Calculations on Ge2Si5 (Cm) (at 3 GPa) with DFT-LDA yield a computed minimum direct band gap of 0.554 eV.
Calculations on Ga4TeSeS2 (Fmm2) (-0.5% uniaxial strain along [001]) with PET-OMAD-S (machine-learned potential) yield a strain energy per atom of 0.012 meV/atom and an applied uniaxial stress (σ > 0 for tension) of -0.069 GPa.
With DFT (PBEsol), we obtain for Nb3W3C5 (Cm) (+1.6% biaxial (001) strain at constant perpendicular cell length) a computed band gap of 0.00 eV.
When Pd (Fm-3m) is measured, the bulk modulus is 180 GPa (fcc). Calculations on fcc Pd with DFT-LDA yield an incompressibility of 232 GPa.
Calculations on TiCrAlC (P-3m1) ((0001) plane strained biaxially by -2%) with PET-MAD-S 1.6 (machine-learned potential) yield a strain energy per atom of 8.281 meV/atom and a mean biaxial stress (tension positive) of -5.818 GPa.
As measured, unstrained MnB2 (AlB2 type, P6/mmm) has a saturation moment per atom of 0.0833 μB (bulk magnetic measurements). With r2SCAN meta-GGA, we obtain for MnB2 (P6/mmm) (+1.6% biaxial strain in the (0001) plane) a magnetization M of 0.00 μB/atom.
With DFT (PBEsol), we obtain for ordered Mg0.5Cd0.5S (R3m) ((0001) plane strained biaxially by -1%) a conduction-band effective mass of 0.19 mₑ.
With r2SCAN meta-GGA, we obtain for ordered Cd0.5Zn0.5S0.75Se0.25 (R3m) (+1.5% axial strain in the [0001] direction) a length of lattice vector a of 3.986 Å, a c-axis length of 81.28 Å, a calculated density of 4.727 g/cc, an average nearest-neighbour interatomic distance of 2.438 Å, a minimum first-shell coordination distance d_min of Cd of 2.518 Å and a longest Cd bond length in the first coordination shell of 2.634 Å.
In the lab, unstrained CdHgO2 (C2/m) shows a volume of 15.04 Å³/atom (diffraction). Calculations on CdHgO2 (P4/mmm) (+0.75% uniaxial strain along [100]) with SevenNet-l3i5 (machine-learned potential) yield an average volume per atom of 14.4 A^3/atom.
With DFT (PBEsol), we obtain for Pt2Co3Ni3 (P4mm) (on the lattice of Fe2Co3Ni3) an average nearest-neighbour interatomic distance of 2.453 Å and a Pt-site bond length averaged over the 12 nearest neighbours of 2.465 Å.
Measurements on Li2CdSiO4 (Pnma) find a volume of 11.11 Å³/atom (diffraction). With DFT (PBE), we obtain for Li2CdSiO4 (C2221) an average volume per atom of 12.1 A^3/atom.
With DFT-LDA, we obtain for MnSnN2 (P3m1) ((0001) plane strained biaxially by +0.75%) a computed band gap of 0.00 eV.
As measured, CoPd (alloy, Fm-3m) has an ordered moment of 2 μB (for Co, neutron diffuse scattering). With DFT (PBEsol), we obtain for CoPd (P63/mmc) a density of states within about 0.2 eV of the Fermi energy of 1.031 states/eV per atom, a ⟨v_F⟩ of 3.287 10⁵ m/s, a spin polarization P close to the Fermi level of -73.98 % and a maximum local spin moment of 1.907 μB.
With r2SCAN meta-GGA, we obtain for NiIn3 (Immm) a density of states within about 0.2 eV of the Fermi energy of 0.409 states/eV per atom and a ⟨v_F⟩ of 9.046 10⁵ m/s.
With DFT-LDA, we obtain for ScGaO3 (C2/m) a computed minimum direct band gap of 3.352 eV.
In experiments on Mo (Im-3m), the volume is 15.58 Å³/atom (diffraction). Calculations on Mo (Im-3m) with r2SCAN meta-GGA yield an average volume per atom of 15.7 A^3/atom.